Ti3Sn (Pm-3m) / r2SCAN+DMFT at 600 K with a fixed double counting, paramagnetic / paramagnet's gap by DMFT 0.0 eV / mass enhancement by DMFT 1.29 / electronic heat capacity coefficient γ by DMFT, per formula unit 11.7 mJ/(mol K²) / largest instantaneous local moment along one axis by DMFT 1.65 μB / paramagnet's largest lasting local moment along one axis by DMFT 0.29 μB
Fe8Co2Ge (C2/m), u: 6.6, double counting: fixed, bands: pbesol, kelvin: 600 / PBEsol+DMFT at 600 K with U = 6.6 eV and a fixed double counting, paramagnetic / paramagnet's gap by DMFT 0.0 eV / paramagnet's largest lasting local moment along one axis by DMFT 2.23 μB / largest instantaneous local moment along one axis by DMFT 2.57 μB
Ti4Cu2O (Fd-3m) / r2SCAN+DMFT at 600 K with a fixed double counting, paramagnetic / paramagnet's gap by DMFT 0.0 eV / mass enhancement by DMFT 1.47 / electronic heat capacity coefficient γ by DMFT, per formula unit 32.1 mJ/(mol K²) / instantaneous local moment by DMFT 1.648 μB / lasting local moment by DMFT 0.37 μB
Hf4TiC5 (I4/m) / PBEsol+DMFT at 600 K with a fixed double counting, paramagnetic / paramagnet's gap by DMFT 0.0 eV / mass enhancement by DMFT 1.00 / electronic heat capacity coefficient γ by DMFT, per formula unit 3.2 mJ/(mol K²) / largest instantaneous local moment along one axis by DMFT 1.48 μB / paramagnet's largest lasting local moment along one axis by DMFT 0.00 μB
Ti4Ni2C (Fd-3m), double counting: fixed, bands: pbesol, kelvin: 600 / PBEsol+DMFT at 600 K with a fixed double counting, paramagnetic / paramagnet's gap by DMFT 0.0 eV / mass enhancement by DMFT 1.24 / electronic heat capacity coefficient γ by DMFT, per formula unit 20.8 mJ/(mol K²) / paramagnet's largest lasting local moment along one axis by DMFT 0.17 μB / largest instantaneous local moment along one axis by DMFT 1.66 μB
TiTa2Fe8Al (P3m1) / PBEsol+DMFT at 600 K with a fixed double counting, paramagnetic / paramagnet's gap by DMFT 0.0 eV / mass enhancement by DMFT 1.94 / electronic heat capacity coefficient γ by DMFT, per formula unit 101.1 mJ/(mol K²) / largest instantaneous local moment along one axis by DMFT 1.97 μB / paramagnet's largest lasting local moment along one axis by DMFT 0.81 μB
MnAlGe (Fdd2), double counting: fixed, bands: pbesol, kelvin: 600 / PBEsol+DMFT at 600 K with a fixed double counting, paramagnetic / paramagnet's gap by DMFT 0.2 eV / paramagnet's largest lasting local moment along one axis by DMFT 0.43 μB / largest instantaneous local moment along one axis by DMFT 2.11 μB; vs expt.: MnAlGe (P4/nmm): band gap 0 eV (metallic, no gap)
Heusler Co2TiSn (Fm-3m), j: 0.4, double counting: fixed, bands: pbesol, kelvin: 600 / PBEsol+DMFT at 600 K with J = 0.4 eV and a fixed double counting, paramagnetic / paramagnet's gap by DMFT 0.0 eV / mass enhancement by DMFT 1.59 / electronic heat capacity coefficient γ by DMFT, per formula unit 18.8 mJ/(mol K²) / paramagnet's largest lasting local moment along one axis by DMFT 0.35 μB / largest instantaneous local moment along one axis by DMFT 1.55 μB
Sr2CuNiN2 (Pmmm), double counting: fixed, bands: pbesol, kelvin: 600 / PBEsol+DMFT at 600 K with a fixed double counting, paramagnetic / paramagnet's gap by DMFT 0.0 eV / mass enhancement by DMFT 1.69 / electronic heat capacity coefficient γ by DMFT, per formula unit 6.3 mJ/(mol K²) / paramagnet's largest lasting local moment along one axis by DMFT 0.25 μB / largest instantaneous local moment along one axis by DMFT 1.08 μB
Er2RuIr3 (P63/mmc) / PBEsol+DMFT at 600 K with a fixed double counting, paramagnetic (remark: 4f levels left out; 4f moments left out) / paramagnet's gap by DMFT 0.0 eV / mass enhancement by DMFT 1.04 / electronic heat capacity coefficient γ by DMFT, per formula unit 12.1 mJ/(mol K²) / instantaneous local moment by DMFT 1.543 μB / lasting local moment by DMFT 0.11 μB
HfNbC2 (R-3m) / r2SCAN+DMFT at 600 K with a fixed double counting, paramagnetic / paramagnet's gap by DMFT 0.0 eV / mass enhancement by DMFT 1.04 / electronic heat capacity coefficient γ by DMFT, per formula unit 3.0 mJ/(mol K²) / instantaneous local moment by DMFT 1.64 μB / lasting local moment by DMFT 0.06 μB
TiFe14Ga (Cmmm) / r2SCAN+DMFT at 600 K with a fixed double counting, paramagnetic / paramagnet's gap by DMFT 0.0 eV / largest instantaneous local moment along one axis by DMFT 2.49 μB / paramagnet's largest lasting local moment along one axis by DMFT 2.09 μB